Simulation summary

Formula & Symmetry & System & Method & Remark & Result & experiment \\
\hline
Pt$_2$GeBi & No. 57 & (010) face, 3.6 Å thick layer & DFT (PBEsol) & - & DOS within ~0.2 eV of E$_F$ 0.698 states/eV per atom & - \\
ordered Hf$_{0.75}$Zr$_{0.25}$S$_{1.25}$Te$_{0.75}$ & No. 6 & neutral Hf monovacancy (4-fold site), calculated in a cell of 24 atoms & HSE06+D3(BJ) & - & calculated largest E$_g$ near the Fermi energy 0.410 eV; calculated occupied-unoccupied gap 0.410 eV; net spin magnetization integrated over the cell 0.000 μ_B; largest local spin magnetic moment μ$_{spin}$ 0.000 μ_B & - \\
Cs$_2$LiFeCl$_6$ & - & (110)-cut slab, ca. 14 Å thick & DFT (r2SCAN) & not the ground state & CBM depth below vacuum 5.67 eV & - \\
chalcopyrite AgGaSe$_2$ & - & Cu on the Ag site, 1 in every 10 substituted & hybrid DFT (HSE06) & - & calculated largest E$_g$ near the Fermi energy 1.363 eV; calculated occupied-unoccupied gap 1.363 eV & undoped AgGaSe2 (I-42d): band gap 1.7 eV (optical absorption edge) \\
BiNiF6 & R-3 & Zn substituting for Ni, 1 in 4 & DFT (r2SCAN) & doubtful: the cells may differ in a second way, such as a distortion that only some of them made, so their differences needn't come from the stated change & net spin magnetization integrated over the cell 2.025 μ_B; largest local spin magnetic moment μ$_{spin}$ 0.888 μ_B & - \\
monoclinic CN$_{5}$Ta$_{5}$W & No. 6 & neutral nitrogen vacancy (VN) (site 1 of 5), 24-atom cell & DFT (PBEsol) & - & DOS within ~0.4 eV of E$_F$ 0.249 states/eV per atom & - \\
Nb$_8$Sn & No. 139 & (110) face, 13.9 Å thick layer & MS-B86bl & doubtful: it includes the strain energy of another functional's geometry & specific surface energy 2.58 J/m² & - \\
Ta$_4$Mo$_5$ & No. 139 & (110) face, 13.6 Å thick layer & hybrid DFT (HSE06) & doubtful: it includes the strain energy of another functional's geometry & specific surface energy 2.93 J/m² & - \\
Ni$_2$Cu$_3$Al$_3$ & No. 189 & Zn on the Al site, 1 in every 9 substituted & DFT (r2SCAN) & - & DOS within ~0.4 eV of E$_F$ 0.317 states/eV per atom & - \\
MnGa$_2$O$_4$ & No. 12 & (110) face, 8.6 Å thick layer & hybrid DFT (HSE06) & not the ground state & E$_{vac}$ − E$_{VBM}$ 5.70 eV & - \\
Zr$_6$PdTe$_2$ & No. 157 & - & hybrid DFT (HSE06) & - & DOS within ~0.4 eV of E$_F$ 0.498 states/eV per atom & - \\
InSbSe$_2$ & No. 166 & (11-20) face, 10.4 Å thick layer & DFT (r2SCAN) & - & specific surface energy 0.35 J/m² & - \\
Ti$_3$Ta$_2$Ru$_4$Co & No. 99 & (110) face, 4.3 Å thick layer & DFT (PBEsol) & - & specific surface energy 2.40 J/m² & - \\
LaSe2 & P21/c & (001) surface, 8.4 Å film & DFT (PBEsol) & - & specific surface energy 0.75 J/m² & - \\
Zr8C2SO & C2/m & - & rev-vdW-DF2 & doubtful: it includes the strain energy of another functional's geometry & heat of formation -1.08 eV per atom & - \\
V7Al & Cmmm & neutral Al vacancy, 32-atom cell & r2SCAN+rVV10 & - & DOS within ~0.4 eV of E$_F$ 1.190 states/eV per atom & - \\